First-principles data

crystal & space group & expt. & theory & result \\
\hline
Ca-Ru-Al compound CaRuAl₂ & P4/mmm, no. 123 & - & HSE & elastic constant C13 48.46 GPa; elastic constant C33 132.5 GPa; elastic constant C44 70.89 GPa; Poisson's ratio (Hill average) 0.197; longitudinal speed of sound in a polycrystal 6.436 km/s; transverse speed of sound in a polycrystal 3.955 km/s \\
Ba-Ir-Pd compound BaIr₂Pd & R3m, no. 160 & - & GGA-PBEsol & elastic constant C13 39.37 GPa; elastic constant C33 116.2 GPa; elastic constant C44 13.66 GPa; Poisson's ratio (Hill average) 0.324 \\
francium rubidium silver telluride FrRbAg₂Te₂ & P3̄m1, no. 164 & - & GGA-PBEsol & elastic constant C13 11.13 GPa; elastic constant C33 30.17 GPa; elastic constant C44 11.77 GPa; Poisson's ratio (Hill average) 0.264; longitudinal speed of sound in a polycrystal 2.772 km/s; transverse speed of sound in a polycrystal 1.569 km/s \\
Mo-Pt-Ni compound MoPtNi₂ & I4̄m2, no. 119 & - & GGA-PBEsol & elastic constant C13 223.1 GPa; elastic constant C33 400.7 GPa; elastic constant C44 147.6 GPa; Drude plasma energy (mean over directions) 4.139 eV; Drude plasma energy (in the basal plane) 4.706 eV; Drude plasma energy (along c) 2.665 eV \\
Fe-Co-Pt-Ni compound Fe₂Co₂PtNi & P4/mmm, no. 123 & - & GGA-PBEsol & elastic constant C13 195.5 GPa; elastic constant C33 266.7 GPa; elastic constant C44 131.6 GPa; largest spin moment on one atom 2.741 μB; Poisson's ratio (Hill average) 0.347 \\
lanthanum carbide La₂C & P4/mmm, no. 123 & - & GGA-PBEsol & elastic constant C13 37.70 GPa; elastic constant C33 121.5 GPa; elastic constant C44 25.73 GPa; Drude plasma energy (mean over directions) 3.895 eV; Drude plasma energy (in the basal plane) 3.824 eV; Drude plasma energy (along c) 4.034 eV \\
Ti-In compound TiIn₃ & I4/mmm, no. 139 & - & HSE & elastic constant C13 44.68 GPa; elastic constant C33 142.9 GPa; elastic constant C44 43.01 GPa; Poisson's ratio (Hill average) 0.268; longitudinal speed of sound in a polycrystal 4.320 km/s; transverse speed of sound in a polycrystal 2.433 km/s \\
cesium rubidium iodide CsRb₂I₃ & P3̄m1, no. 164 & - & GGA-PBEsol & elastic constant C13 8.99 GPa; elastic constant C33 14.18 GPa; elastic constant C44 8.76 GPa; Poisson's ratio (Hill average) 0.298; longitudinal speed of sound in a polycrystal 2.155 km/s; transverse speed of sound in a polycrystal 1.156 km/s \\
scandium copper oxide ScCu₂O₄ & I4₁/a, no. 88 & - & GGA-PBEsol & elastic constant C13 125.0 GPa; elastic constant C33 376.1 GPa; elastic constant C44 51.60 GPa; largest spin moment on one atom 0.226 μB; Poisson's ratio (Hill average) 0.357; longitudinal speed of sound in a polycrystal 6.774 km/s \\
delta-AuSn & P63/mmc & Poisson's ratio 0.3 (hexagonal, resonance) & GGA-PBEsol & elastic constant C13 65.83 GPa; elastic constant C33 168.6 GPa; elastic constant C44 28.15 GPa; Poisson's ratio (Hill average) 0.381; longitudinal speed of sound in a polycrystal 3.233 km/s; transverse speed of sound in a polycrystal 1.417 km/s \\
potassium indium bromide K₃In₂Br₅ & I4/mmm, no. 139 & - & BLYP & elastic constant C13 7.83 GPa; elastic constant C33 35.72 GPa; elastic constant C44 5.33 GPa; Poisson's ratio (Hill average) 0.297; longitudinal speed of sound in a polycrystal 2.939 km/s; transverse speed of sound in a polycrystal 1.579 km/s \\
V-Ni compound VNi & P4/mmm, no. 123 & - & SOGGA11 & elastic constant C13 118.8 GPa; elastic constant C33 274.8 GPa; elastic constant C44 112.0 GPa; Poisson's ratio (Hill average) 0.315; longitudinal speed of sound in a polycrystal 6.078 km/s; transverse speed of sound in a polycrystal 3.158 km/s \\
SrLaNS & R3m & - & GGA-PBEsol & elastic constant C13 50.95 GPa; elastic constant C33 141.5 GPa; elastic constant C44 46.12 GPa; Poisson's ratio (Hill average) 0.284; longitudinal speed of sound in a polycrystal 5.162 km/s; transverse speed of sound in a polycrystal 2.836 km/s \\
ordered CuS₀.₅Te₀.₅ & P4̄m2, no. 115 & - & HSE & elastic constant C13 63.28 GPa; elastic constant C33 96.74 GPa; elastic constant C44 18.01 GPa; Poisson's ratio (Hill average) 0.396; longitudinal speed of sound in a polycrystal 4.012 km/s; transverse speed of sound in a polycrystal 1.664 km/s \\
CuAl₃As₂Se₂ & P4̄m2, no. 115 & - & GGA-PBEsol & elastic constant C13 57.41 GPa; elastic constant C33 100.1 GPa; elastic constant C44 42.88 GPa; Poisson's ratio (Hill average) 0.301; longitudinal speed of sound in a polycrystal 5.253 km/s; transverse speed of sound in a polycrystal 2.801 km/s \\
La-Y compound LaY₃ & P6̄m2, no. 187 & - & HSE & elastic constant C13 17.57 GPa; elastic constant C33 70.55 GPa; elastic constant C44 22.37 GPa; Poisson's ratio (Hill average) 0.246; longitudinal speed of sound in a polycrystal 3.737 km/s; transverse speed of sound in a polycrystal 2.170 km/s \\